Computed values

| formula | space group | case | theory | remark | result | lab value |
|---|---|---|---|---|---|---|
| trigonal TaMoCN | P-3m1 | substitutional B on the C site, 1 out of 8 | GGA-PBEsol | - | density of states within about 0.4 eV of the Fermi level 0.302 states/eV per atom | - |
| tetragonal TaFePd14 | P4/mmm | - | r²SCAN | - | density of states within about 0.4 eV of the Fermi level 0.886 states/eV per atom; spin polarisation near the Fermi level -14.67 %; largest spin moment on one atom 3.604 μB | - |
| monoclinic Sr2Ga3 | C2/c | - | GGA-PBEsol | - | density of states within about 0.4 eV of the Fermi level 0.615 states/eV per atom | - |
| cubic TiV4W | F-43m | - | BLYP | - | density of states within about 0.4 eV of the Fermi level 1.341 states/eV per atom | - |
| trigonal HfZr3Sb2As2 | P3m1 | - | LDA | - | density of states within about 0.4 eV of the Fermi level 0.331 states/eV per atom | - |
| L10 CoPt | P4/mmm | - | LDA | - | density of states within about 0.4 eV of the Fermi level 1.312 states/eV per atom; spin polarisation near the Fermi level -48.13 %; largest spin moment on one atom 1.777 μB | ordered moment 1.7 μB (for Co, on a powder) |
| hexagonal Hf5Ge3 | P6_3/mcm | substitutional Ni on the Ge site, 1 out of 12 | r²SCAN | - | density of states within about 0.4 eV of the Fermi level 0.509 states/eV per atom | - |
| delta-FeAl3Si2 | Pbcn | substitutional Co on the Fe site, 1 out of 4 | r²SCAN | - | density of states within about 0.4 eV of the Fermi level 0.228 states/eV per atom | - |
| orthorhombic RuNiAl12 | Amm2 | neutral native Ni interstitial, 28 atoms per supercell | LAK | - | density of states within about 0.4 eV of the Fermi level 0.360 states/eV per atom | - |
| cubic Ca3Ir4Sn4 | I-43m | - | HSE | - | density of states within about 0.4 eV of the Fermi level 0.400 states/eV per atom | - |
| tetragonal ZnGeAs2 | P-4m2 | substitutional In on the Ge site, 1 out of 8 | GGA-PBEsol | doubtful | density of states within about 0.4 eV of the Fermi level 0.213 states/eV per atom | - |
| tetragonal Ca2CuZn4Ge3 | P-4m2 | neutral native Cu interstitial, 30 atoms per supercell | GGA-PBEsol | - | density of states within about 0.4 eV of the Fermi level 0.243 states/eV per atom | - |
| MoPt2Si3 | Pmc21 | In substituting for Si (next to 1 Mo, 5 Pt and 2 Si), 1 in 12 | BEEF-vdW | - | density of states within about 0.4 eV of the Fermi level 0.234 states/eV per atom | - |
| hexagonal URuAl | P-62m | neutral Al on the Ru site (next to 6 Al and 3 U), 27 atoms per supercell | GGA-PBEsol | - | density of states within about 0.4 eV of the Fermi level 1.755 states/eV per atom; spin polarisation near the Fermi level 46.42 %; net spin moment of the cell 14.78 μB; largest spin moment on one atom 1.561 μB | - |
| NiAs-type PdTe | - | substitutional Ta on the Pd site, 1 out of 16 | optPBE-vdW | - | density of states within about 0.4 eV of the Fermi level 0.579 states/eV per atom | - |
| hexagonal HfZrSnN | P-6m2 | neutral native Zr interstitial, 32 atoms per supercell | r²SCAN | - | density of states within about 0.4 eV of the Fermi level 0.420 states/eV per atom | - |
| trigonal V10Ga6C | P-31m | substitutional Mo on the vanadium site (site 1 of 3), 1 out of 20 | r2SCAN+SOC | - | density of states within about 0.4 eV of the Fermi level 0.658 states/eV per atom | - |
| cubic Mg2Pt6B | Fm-3m | substitutional Ag on the Mg site, 1 out of 8 | r2SCAN+SOC | - | density of states within about 0.4 eV of the Fermi level 0.523 states/eV per atom | - |
| tetragonal SrCaIr2Si2 | P4mm | - | optB86b-vdW | - | density of states within about 0.4 eV of the Fermi level 0.474 states/eV per atom | - |
| antiperovskite Sc3InN | Pm-3m | substitutional Zn on the In site, 1 out of 7 | r²SCAN | - | density of states within about 0.4 eV of the Fermi level 0.432 states/eV per atom | - |
| Ta5As2P3 | P-6m2 | - | LDA | - | density of states within about 0.4 eV of the Fermi level 0.201 states/eV per atom | - |
| tetragonal MgVGe | P4/nmm | neutral vacant vanadium site, 24 atoms per supercell | r²SCAN | - | density of states within about 0.4 eV of the Fermi level 0.582 states/eV per atom | - |
| rhombohedral La8AsSe4S3 | R-3m | neutral vacant La site (next to 3 S and 3 Se), 32 atoms per supercell | HSE | - | density of states within about 0.4 eV of the Fermi level 0.386 states/eV per atom | - |
| pyrochlore La2Ir2O7 | - | substitutional N on the O site (next to 4 La), 1 out of 28 | HSE | - | density of states within about 0.4 eV of the Fermi level 0.295 states/eV per atom | - |